Experiment gives Ag2SO4 (Fddd) a band gap of 3.86 eV (orthorhombic, powder, 300 K, UV-vis-NIR diffuse reflectance) and a density of 5.45 g/cm³ (orthorhombic). HSE06 predicts that thenardite-type silver sulphate has a calculated least direct gap of 3.29 eV, a calculated band gap with spin-orbit coupling of 3.08 eV, a density of 5.21 g/cm³ and an energy above competing phases of -53 meV/atom. In experiments on YAlO3 (Pnma), the density is 5.35 g/cm³ (perovskite, from unit-cell volume). HSE06 predicts that yttrium orthoaluminate (Pnma, orthorhombic) has a calculated least direct gap of 7.46 eV, a calculated band gap with spin-orbit coupling of 7.42 eV, a density of 5.37 g/cm³ and an energy above competing phases of 7 meV/atom. In the lab, LaAlO3 (R-3c) shows a band gap of 5.6 eV (single crystal, optical measurement). In the lab, LaAlO3 (perovskite, R-3c) shows a band gap of 5.6 eV. HSE06 gives LAO (Imma, orthorhombic) a calculated least direct gap of 5.20 eV and a calculated band gap with spin-orbit coupling of 5.13 eV. HSE06+D3 gives CsCuTe (P4/nmm, tetragonal) a calculated least direct gap of 1.21 eV, a calculated band gap with spin-orbit coupling of 0.88 eV, a density of 6.17 g/cm³ and an energy above competing phases of 55 meV/atom.